- Pd5Cu5B2 [F-43m], Ga substituting for B, 1 in 4: DFT-HSE06 D(E) averaged from about 0.4 eV below to about 0.4 eV above E_F 0.223 states/eV per atom
- MgLaCu2, (10-10) slab, about 8 Å thick, with silver in place of the outermost copper: DFT-PBEsol average nearest-neighbor distance 2.764 Å, thickness t measured between outermost atomic centres 6.650 Å, nearest-neighbour separation between a substitutional atom and the host film 2.715 Å
- Pb4S2SeTe [P-1], point defect Li_i[0], 32-site supercell: DFT-r2SCAN calculated largest eigenvalue gap in the neighborhood of the Fermi level 0.754 eV, calculated occupied-unoccupied gap 0.000 eV
- LiYbW2O8 [P2/c], point defect V_W[0], 48-site supercell: rVV10 D(E) averaged from about 0.4 eV below to about 0.4 eV above E_F 0.112 states/eV per atom
- SnGe3C2 (11-20) surface [P3m1], d_slab = 5.4 Å: DFT-r2SCAN D(E) averaged from about 0.2 eV below to about 0.2 eV above E_F 0.273 states/eV per atom
- CoNiSi [Pnma]: DFT-r2SCAN a 4.921 Å, lattice parameter b 3.651 Å, c lattice constant 6.989 Å, volumetric mass density 7.707 g cm⁻³, average nearest-neighbor distance 2.284 Å, min. internuclear distance 2.280 Å [lab value: a = 4.964 Å (powder, Guinier X-ray diffraction, on the paper's own axes)]
- UCo4B [P6/mmm], point defect Hf_U (18-fold site), substitution level 1/6: DFT-r2SCAN (remark: doubtful) D(E) averaged from about 0.4 eV below to about 0.4 eV above E_F 0.933 states/eV per atom, spin polarization near E_F -56.40 %, net spin magnetic moment per cell 10.28 μB, largest local magnetic moment (spin contribution) 2.181 μB
- Au2Cu3Zn3 [Pmmm], Ni substituting for Cu (next to 4 Au, 4 Cu and 4 Zn), 1 in 12: DFT-HSE06 D(E) averaged from about 0.4 eV below to about 0.4 eV above E_F 0.238 states/eV per atom
- LaAg2Al2 [I4/mmm], (100) surface, 4.5 Å film: r2SCAN+D4 D(E) averaged from about 0.2 eV below to about 0.2 eV above E_F 0.898 states/eV per atom
- BaCuBSe3 [C2/m], (100) surface, 15.4 Å film: HSE12s+SOC (remark: doubtful: it includes the strain energy of another functional's geometry) surface energy per unit area 0.30 J/m^2
- Sc5HfN4, (100) slab, ~13 Å thick, indexed on the ordered crystal's axes, outermost Sc replaced by Al: DFT-r2SCAN vacuum work function 3.58 eV
- YCoGe [P4/nmm], point defect Co_Y[0], 24-site supercell: DFT-PBEsol D(E) averaged from about 0.4 eV below to about 0.4 eV above E_F 0.885 states/eV per atom, spin polarization near E_F -11.79 %, net spin magnetic moment per cell 0.156 μB, largest local magnetic moment (spin contribution) 1.340 μB
- Ga2Te5 [I4/m]: TASK calculated largest eigenvalue gap in the neighborhood of the Fermi level 1.747 eV, calculated occupied-unoccupied gap 1.747 eV [lab value: Ga2Te5 (I4/m): smallest direct gap = 1.36 eV (film, optical absorption corrected for scattering)]
- Sr2CdAs2 [Cmc21], point defect V_As[0] (8-fold site), supercell size: 30 atoms, reference: pure elements: DFT-HSE06 (remark: doubtful: it includes the strain energy of another functional's geometry) formation energy E_f 3.29 eV
- GdCu2Si2 (1 0 0) surface [I4/mmm], d_slab = 5.9 Å: DFT-r2SCAN magnetic moment per atom 1.51 Bohr magnetons per atom
- Rb2PuO2Br4 [C2/m]: MACE-MPA-0 (machine-learned potential) heat of formation -2.06 eV per atom